At the PBE level, V6Ga2Si3 in Ibam shows a volume of 13.6 Å³/atom. According to SevenNet-l3i5 (machine-learned potential), Pd2GeSi in P21 (remark: doubtful: it relaxed to a cell whose proportions differ from the given one's by over 8%) has a shear modulus (Hill average) of 17.26 GPa, a Young's modulus (Hill average) of 49.70 GPa, a Poisson's ratio (Hill average) of 0.440, a longitudinal speed of sound in a polycrystal of 4.348 km/s, a transverse speed of sound in a polycrystal of 1.423 km/s and an elastic Debye temperature of 194.3 K. Experimentally, Sb2O3 (Fd-3m) at ambient pressure has a volume of 17.17 Å³/atom (diffraction). At the PBE level, Sb2O3 in P-3m1, no. 164 (at 3 GPa) shows a volume of 14.1 Å³/atom. At the revPBE+D3(BJ) level, In2GaSb2As in Cm shows an energy of formation of -0.08 eV/atom. At the Tersoff (force field) level, GeSi5 in Imm2 (at 2 GPa) shows a volume of 20.0 Å³/atom. At the r2SCAN level, alpha-Ti in P63/mmc, no. 194 (+2.25% uniaxial strain along [0001]) shows a density of states within about 0.2 eV of the Fermi level of 0.915 states/eV per atom, a mean Fermi velocity of 3.058 10⁵ m/s, an energy relative to the unstrained cell of 3.858 meV/atom and a uniaxial stress, positive in tension of 3.432 GPa. According to optB88-vdW, TaSi2C3 in P3m1, no. 156 (-1.6% biaxial strain in the (0001) plane) has a density of states within about 0.4 eV of the Fermi level of 0.216 states/eV per atom. According to PBEsol, ordered ScIn0.5Ga0.5O3 in R3, no. 146 (-1.2% biaxial strain in the (0001) plane) has a volume of 11.3 Å³/atom. At the rVV10 level, MnNBr in P-6m2 (at 1 GPa) (remark: not the ground state) shows a largest spin moment on one atom of 4.301 μB. According to PBE, Fe5Co2Ni3 in P2/m, no. 10 (+1% uniaxial strain along [010]) has a density of states within about 0.2 eV of the Fermi level of 0.942 states/eV per atom, a spin polarisation near the Fermi level of -44.89 % and a largest spin moment on one atom of 2.579 μB. At the r2SCAN level, AlB2-type NbB2 in P6/mmm shows a bulk modulus of 296 GPa. According to PBEsol, CaPbNb2O6 in P4/mmm has a density of 6.817 g/cm³, a mean distance to the nearest neighbour of 2.158 Å, a lattice constant a of 4.001 Å, a lattice constant c of 8.050 Å and a mean distance from the Nb site to its 6 nearest neighbours of 2.005 Å. At the PET-MAD-S 1.6 (machine-learned potential) level, ordered Sc0.5Ga0.5N in P3m1, no. 156 (on the lattice of InGaN2) shows a bulk modulus of 130 GPa. According to r2SCAN, ordered Cd0.6Zn0.2Hg0.2Se0.2Te0.8 in C222, no. 21 has a lattice constant a of 6.398 Å, a lattice constant b of 31.81 Å, a lattice constant c of 6.398 Å, a density of 6.082 g/cm³ and a mean distance to the nearest neighbour of 2.703 Å. According to PET-OMat-S (machine-learned potential), Li2ZnVO4 in P-6m2, no. 187 has a bulk modulus of 111 GPa. Experiment gives Co (Fm-3m) a C12 of 160 GPa (298 K), a C44 of 92 GPa (298 K) and a Poisson's ratio of 0.337 (β (fcc), 298 K). Experiment gives Co (P63/mmc) a longitudinal speed of sound of 5.88 km/s (293 K) and a transverse speed of sound of 3000 m/s. Experiment gives Co (cubic close-packed (fcc), nanocrystalline, Fm-3m) an ordered moment of 1.8 μB (film, 21.6 nm, for Co, 300 K, SQUID magnetometry). According to PBE, beta-Co has an elastic constant C12 of 169.9 GPa, an elastic constant C44 of 144.1 GPa, a largest spin moment on one atom of 1.739 μB, a Poisson's ratio (Hill average) of 0.290, a longitudinal speed of sound in a polycrystal of 6.244 km/s and a transverse speed of sound in a polycrystal of 3.394 km/s. At the PBE level, TaCo4Al in P-3m1, no. 164 (spins alternating (11-20) planes) shows a density of 10.06 g/cm³ and a mean distance to the nearest neighbour of 2.438 Å. According to EAM (force field), Ni3Cu5 in P2/m (-1.5% biaxial strain in the (010) plane) has a volume of 11.4 Å³/atom. At the PBE level, TaSi4C5 in P3m1, no. 156 shows a density of 5.165 g/cm³, a mean distance to the nearest neighbour of 1.925 Å, a lattice constant a of 3.157 Å, a lattice constant c of 13.16 Å and a mean distance from the Ta site to its 4 nearest neighbours of 2.073 Å. Experimentally, unstrained Cd0.5Zn0.5Se (alloy, F-43m) has a band gap of 2.1 eV (experimental value quoted from Adachi's 2009 compilation). At the GLLB-SC level, ordered Cd0.5Zn0.5Se in R3m, no. 160 (+3% biaxial strain in the (0001) plane) shows a theoretical band gap of 1.53 eV. At the PBEsol level, MgZn6O7 in R3m, no. 160 (+3% biaxial strain in the (0001) plane) shows a theoretical band gap of 0.71 eV. According to PBE, Au4In7Bi in Amm2, no. 38 (+0.8% biaxial strain in the (100) plane) has a density of states within about 0.4 eV of the Fermi level of 0.356 states/eV per atom and a mean in-plane stress, positive in tension of 0.708 GPa. According to HSE06, PbCaTiSnO6 in F-43m has a theoretical smallest direct gap of 4.843 eV. Experimentally, unstrained CdSe (P63mc) has a volume of 28.05 Å³/atom (diffraction). At the PBEsol+D3(BJ) level, wurtzite CdSe in P63mc, no. 186 (+3% uniaxial strain along [0001]) shows a volume of 27.4 Å³/atom.